First-principles data

1. ordered MoSe0.25Te1.75 (P3m1, trigonal): r2SCAN+rVV10 (remark: doubtful: two programs disagree under rev-vdW-DF2) CBM effective mass 0.74 m_e
2. Pd2B (I4/mcm): revTPSS (remark: doubtful: it includes the strain energy of another functional's geometry) formation energy from the elements -0.15 eV atom⁻¹
3. CH4N2O (Pnma): HSE06+D3 atomic volume 8.2 A^3/atom
4. Gd3Te2F4 (I4/mmm, tetragonal): DFT (PBEsol) bulk elastic modulus 74 GPa
5. PbBi2FeO6 (R3, rhombohedral), R3 order with 29% unlike pairs: DFT (PBEsol) (remark: doubtful: the cells may be in different spin or electronic states, so their differences needn't come from the stated change) atomic volume 14.1 A^3/atom
6. MoPt2Se6 (C2/m): rev-vdW-DF2 formation energy from the elements -0.29 eV atom⁻¹
7. CrMo2WC4 (Cm, monoclinic): MACE-MPA-0 (machine-learned potential) bulk elastic modulus 364 GPa
8. CoCu (Cmmm), at 2 GPa: DFT (PBEsol) calculated density 9.386 g/cm^3, average nearest-neighbour interatomic distance 2.394 Å, min. NN distance for Cu 2.394 Å
9. KRb2Ag3BiSb (R3m): r2SCAN meta-GGA bulk elastic modulus 19 GPa
10. Fe2ZrSr3O9 (P4/mmm, tetragonal): r2SCAN meta-GGA formation energy from the elements -2.69 eV atom⁻¹
11. Mo4Ti3 (I4/mmm, tetragonal), at 2.5 GPa: vdW-DF2 atomic volume 16.7 A^3/atom
12. AlInCaSe4 (I-4, tetragonal): HSE06 hybrid DFT calculated smallest direct gap 3.358 eV
13. SrAg2Al2 (P4/nmm): r2SCAN+rVV10+SOC formation energy from the elements -0.25 eV atom⁻¹
14. Al3Pd7 (C2/m, monoclinic): DFT (PBEsol) lowest zone-centre optic mode frequency (negative when imaginary) 87.25 cm⁻¹
15. AuFeY2 (P4/mmm, tetragonal), +1.5% biaxial strain in the (001) plane: WC N(E) within ~0.2 eV of E_F 1.108 states/eV per atom, average electron speed at the Fermi level 3.186 10⁵ m/s, near-E_F spin polarization -40.62 %, largest on-site spin moment 1.743 μ_B, local orbital moment on the most magnetic species 0.077 μ_B, avg. in-plane stress (+ = tension) 1.516 GPa
16. Al8PtCuGd2Ge4 (C2/m, monoclinic): DFT (PBEsol) unit cell dimension a 20.67 Å, lattice constant b 4.135 Å, unit-cell edge length c 7.155 Å, calculated density 5.903 g/cm^3, average nearest-neighbour interatomic distance 2.559 Å, lattice parameter β (conventional cell) 96.68 deg
17. CClN (I4mm, tetragonal): PET-MAD-S 1.6+D3(BJ) (machine-learned potential) (remark: without LO-TO splitting) highest-frequency Γ mode without LO–TO splitting 2212 cm⁻¹ [expt.: CClN (Pmmn): highest zone-centre phonon = 2210 cm⁻¹ (polycrystal, 78 K, Raman)]
18. CoSr2B2O6 (C2/m, monoclinic), +3% biaxial strain in the (001) plane, other dimensions held: PET-OMat-S (machine-learned potential) energy difference ΔE with respect to the unstrained lattice 16.63 meV/atom, avg. in-plane stress (+ = tension) 6.897 GPa
19. NbRuCoGa (F-43m): PBEsol+DMFT calculated VBM–CBM gap 0.00 eV
20. Zr3AlTe (Cmcm): OFR2 (remark: doubtful: it includes the strain energy of another functional's geometry) formation energy from the elements -0.43 eV atom⁻¹
21. MgZn3Te4 (P-43m): TASK CBM effective mass 0.17 m_e
22. ReMoTiSe6 (P3m1, trigonal): HSE06 hybrid DFT N(E) within ~0.2 eV of E_F 0.265 states/eV per atom, largest on-site spin moment 0.737 μ_B
23. C8H6F4 (P-1, triclinic): rVV10 (remark: doubtful) CBM effective mass 2.39 m_e
24. Cs2RbFe2F7 (I4/mmm): r2SCAN meta-GGA calculated E_g sampled on the k-grid (possibly larger than the full-zone gap, set to 0 when less than 0.1 eV) 1.34 eV
25. C6H10ClNPbS2 (P-1): PET-OMAD-S+D3(BJ) (machine-learned potential) lowest zone-centre optic mode frequency (negative when imaginary) 29.79 cm⁻¹
26. CaZrN2 (R-3m): r2SCAN meta-GGA lowest zone-centre optic mode frequency (negative when imaginary) 132.6 cm⁻¹
27. CdMnOS (Pmmn), spins up-up-down-down: HSE06 hybrid DFT magnetic moment per atom 0.00 μB per atom
28. Pt2NbLi (P4/mmm, tetragonal): MACE-MPA-0 (machine-learned potential) single-crystal elastic constant C44 88.18 GPa, Poisson's ratio (Voigt–Reuss–Hill average) 0.273, polycrystalline longitudinal sound velocity 4.042 km/s, polycrystalline shear wave velocity 2.260 km/s, Θ_D (elastic) 304.8 K
29. Ge5C3 (P-43m, cubic): r2SCAN meta-GGA lowest zone-centre optic mode frequency (negative when imaginary) 147.7 cm⁻¹
30. TiWCoAl6 (P2): r2SCAN meta-GGA atomic volume 14.8 A^3/atom
31. C18H10F3NO6S4 (P-1), at 2 GPa: rVV10 unit cell dimension a 7.709 Å, lattice constant b 7.666 Å, unit-cell edge length c 16.14 Å, calculated density 1.993 g/cm^3, average nearest-neighbour interatomic distance 1.278 Å, minimum first-shell coordination distance d_min of O 1.222 Å [expt.: C18H10F3NO6S4 (P-1): a = 7.893, b = 8.096, c = 16.569 Å (single crystal, 300 K, single-crystal X-ray diffraction, on the paper's own axes)]
32. Ni2WTiSi2 (P21/m, monoclinic): PET-OMat-S (machine-learned potential) lowest zone-centre optic mode frequency (negative when imaginary) 103.0 cm⁻¹